Computed values

r2SCAN+D3(BJ) run on beta-GaS (space group P63/mmc), sheet, 2 layers finished: theoretical band gap = 2.39 eV; vs experimental value: GaS (2H hexagonal, P63/mmc): band gap = 2.7 eV (few layers, 5 layers, spectroscopic imaging ellipsometry)